DFT results

compound & space group & system & theory & V/N [A^3/atom] & lab value \\
\hline
Pb2GeSi2 & R-3m & - & r²SCAN & 28.1 & - \\
Nb & - & +0.75% uniaxial strain along [001] & vdW-DF2 & 19.2 & unstrained Nb (Im-3m): volume = 18.07 Å³/atom (diffraction) \\
In$_3$BN$_2$P$_2$ & P$\bar{4}$m2 & -1.5% biaxial strain in the (001) plane & HSE06 & 16.4 & - \\
Cd$_3$Hg$_2$S$_5$ & R3m & - & PBEsol+D3 & 24.5 & - \\
Ti$_2$WB$_6$ & R$\bar{3}$m & - & HSE06 & 8.4 & - \\
Sn$_4$S$_3$Te & C2/m & - & r²SCAN & 26.4 & - \\
Ag$_3$PS$_4$ & P$\bar{4}$3m & +1.5% biaxial strain in the (111) plane & SOGGA11 & 24.9 & unstrained Ag3PS4 (Pmn21): volume = 21.32 Å³/atom (diffraction) \\
CaSe$_2$ & C2/c & - & r2SCAN+D3(BJ)-ATM & 25.4 & - \\